DFT results

r2SCAN+U run on CsCoO2 (Cc) finished: computed band gap = 1.48 eV
r²SCAN run on Rb2CuO2 (Immm) finished: volume per atom = 22.6 Å^3/atom
GGA-PBE run on KSrP (P4/nmm) finished: volume per atom = 36.4 Å^3/atom
r²SCAN run on Mn4SeS3 (P3m1) finished: computed band gap = 2.10 eV
r²SCAN run on ScRhF6 (R-3) finished: formation energy = -3.01 eV/atom
r2SCAN+U run on NiPdF4 (P-421m) finished: magnetic moment per atom = 0.00 μB/atom
r²SCAN run on Rb2TiI4Cl2 (I4/mmm) finished: density = 3.88 g/cm3, decomposition energy ΔEd (compound minus competing phases) = 6 meV/atom, E_coh = 3.08 eV/atom
r²SCAN run on cubic SrRuO3 (Pm-3m) finished: volume per atom = 12.2 Å^3/atom [observed: SrRuO3 (Pnma): volume = 12.08 Å³/atom (diffraction)]
r2SCAN+U+rVV10 run on KNiCrF6 (F-43m) finished: magnetic moment per atom = 0.56 μB/atom
r²SCAN run on Na4LiF5 (C2/m) finished: volume per atom = 11.3 Å^3/atom
r2SCAN+rVV10 run on Al(SeO3)Br·6H2O (R3) finished: magnetic moment per atom = 0.00 μB/atom
r²SCAN run on Sr2ZrGeO6 (P6_3/mmc) finished: volume per atom = 13.0 Å^3/atom
r²SCAN run on Cu5Ga3O8 (R-3m) finished: formation energy = -1.29 eV/atom
GGA-PBEsol run on Y3Ni7Be2 (R-3m) finished: density = 7.21 g/cm3, density of states at the Fermi level = 0.44 per eV per atom
r²SCAN run on MoO2F2 (Fmm2) finished: computed direct band gap = 4.50 eV
r²SCAN run on CaAgCu4O8 (I-4) finished: density = 5.84 g/cm3, decomposition energy ΔEd (compound minus competing phases) = 40 meV/atom, E_coh = 4.06 eV/atom, density of states at the Fermi level = 0.05 per eV per atom